Simulation summary

Crystal, Symmetry, Theory, Result, experiment
monoclinic strontium pyrotantalate, No. 12, r²SCAN, frequency-pressure slope of the highest phonon mode 7.1 cm-1/GPa; Grüneisen parameter of the highest-frequency mode 0.70; lowest Grüneisen parameter among modes from 50 cm-1 upward -4.9; K 88 GPa, -
double perovskite barium manganese tungstate, No. 225, r²SCAN+U, frequency-pressure slope of the highest phonon mode 5.4 cm-1/GPa; Grüneisen parameter of the highest-frequency mode 0.90; lowest Grüneisen parameter among modes from 50 cm-1 upward 0.25; K 135 GPa, -
monoclinic O4ScY, No. 8, r²SCAN, frequency-pressure slope of the highest phonon mode 4.2 cm-1/GPa; Grüneisen parameter of the highest-frequency mode 0.79; lowest Grüneisen parameter among modes from 50 cm-1 upward 0.79; K 171 GPa, -
YAP (yttrium orthoaluminate), -, r²SCAN, frequency-pressure slope of the highest phonon mode 5.5 cm-1/GPa; Grüneisen parameter of the highest-frequency mode 1.56; lowest Grüneisen parameter among modes from 50 cm-1 upward -0.17; K 209 GPa, bulk modulus 192 GPa (isothermal equation of state from diffraction to 8.8 GPa)
spherocobaltite (cobalt carbonate), -, r²SCAN+U, frequency-pressure slope of the highest phonon mode 4.0 cm-1/GPa; Grüneisen parameter of the highest-frequency mode 0.36; lowest Grüneisen parameter among modes from 50 cm-1 upward -0.04; K 128 GPa, bulk modulus 125 GPa
tetragonal scheelite bismuth vanadate, No. 88, r²SCAN, frequency-pressure slope of the highest phonon mode 3.2 cm-1/GPa; Grüneisen parameter of the highest-frequency mode 0.54; lowest Grüneisen parameter among modes from 50 cm-1 upward -0.6; K 140 GPa, BiVO4 (C2/c): bulk modulus 150 GPa
TiV2O7, Pa-3, r²SCAN, frequency-pressure slope of the highest phonon mode 8.5 cm-1/GPa; Grüneisen parameter of the highest-frequency mode 0.55; K 68 GPa, -
rhombohedral cesium nonachlorodithallate(III), No. 167, r²SCAN+rVV10, frequency-pressure slope of the highest phonon mode 9.9 cm-1/GPa; Grüneisen parameter of the highest-frequency mode 0.66; lowest Grüneisen parameter among modes from 50 cm-1 upward 0.52; K 18 GPa, -
bilayer nickelate La326, -, r²SCAN+U, frequency-pressure slope of the highest phonon mode 3.3 cm-1/GPa; Grüneisen parameter of the highest-frequency mode 0.93; lowest Grüneisen parameter among modes from 50 cm-1 upward 0.93; K 138 GPa, -
ZnWO4, P2/c, r²SCAN, frequency-pressure slope of the highest phonon mode 3.7 cm-1/GPa; Grüneisen parameter of the highest-frequency mode 0.66; lowest Grüneisen parameter among modes from 50 cm-1 upward 0.26; K 158 GPa, bulk modulus 153 GPa (ultrasonic velocities)
tetragonal AgAsCu2Te4, No. 121, r²SCAN+rVV10, frequency-pressure slope of the highest phonon mode 6.0 cm-1/GPa; Grüneisen parameter of the highest-frequency mode 1.66; lowest Grüneisen parameter among modes from 50 cm-1 upward -0.8; K 56 GPa, -
orthorhombic Br9Cs5Nb2S4, No. 71, r²SCAN+rVV10, frequency-pressure slope of the highest phonon mode 3.5 cm-1/GPa; Grüneisen parameter of the highest-frequency mode 0.10; lowest Grüneisen parameter among modes from 50 cm-1 upward 0.02; K 16 GPa, -
rhombohedral nickel trifluoride, No. 148, r²SCAN+U, frequency-pressure slope of the highest phonon mode 6.2 cm-1/GPa; Grüneisen parameter of the highest-frequency mode 0.52; lowest Grüneisen parameter among modes from 50 cm-1 upward 0.31; K 53 GPa, -
tetragonal hafnium titanate, No. 88, r²SCAN, frequency-pressure slope of the highest phonon mode 3.0 cm-1/GPa; Grüneisen parameter of the highest-frequency mode 0.81; lowest Grüneisen parameter among modes from 50 cm-1 upward -3.6; K 215 GPa, "HfTiO4 (columbite-type (alpha-PbO2), disordered cations, Pbcn): bulk modulus 147 GPa (ceramic, 300 K, high-pressure x-ray diffraction)"
cubic Hf6Ni16Si7, No. 225, r²SCAN, frequency-pressure slope of the highest phonon mode 3.8 cm-1/GPa; Grüneisen parameter of the highest-frequency mode 1.94; lowest Grüneisen parameter among modes from 50 cm-1 upward 1.5; K 214 GPa, -
Mg2Ta2O7, P-1, r²SCAN, frequency-pressure slope of the highest phonon mode 5.0 cm-1/GPa; Grüneisen parameter of the highest-frequency mode 0.68; K 118 GPa, -